Computed values

- NbN [I41md]: GGA-PBEsol modulus of rigidity (Hill average) 243.8 GPa, E_VRH 589.8 GPa, elastic stiffness c11 722.6 GPa, elastic stiffness c12 164.6 GPa, elastic stiffness c13 159.1 GPa [experiment: NbN (hexagonal epsilon, P63/mmc): shear modulus 201 GPa (ceramic, 300 K, ultrasonic measurements); NbN (ε, hexagonal, P63/mmc): Young's modulus 483.4 GPa]
- Hg5ZnS5Se [P2]: PET-OMAD-S (machine-learned potential) modulus of rigidity (Hill average) 17.01 GPa, E_VRH 46.55 GPa, νH 0.369, polycrystalline longitudinal sound velocity 3.339 km/s, transverse elastic wave velocity in the polycrystal 1.523 km/s, θD from the mean sound velocity 175.6 K
- InScO2 [P63/mmc]: MACE-MPA-0 (machine-learned potential) modulus of rigidity (Hill average) 59.23 GPa, E_VRH 153.1 GPa, elastic stiffness c11 219.3 GPa, elastic stiffness c12 71.02 GPa, elastic stiffness c13 45.68 GPa, elastic stiffness c33 360.8 GPa
- ordered Mg0.5Cd0.5O [P3m1]: AM05 modulus of rigidity (Hill average) 29.21 GPa, E_VRH 80.18 GPa, elastic stiffness c11 138.6 GPa, elastic stiffness c12 82.76 GPa, elastic stiffness c13 84.22 GPa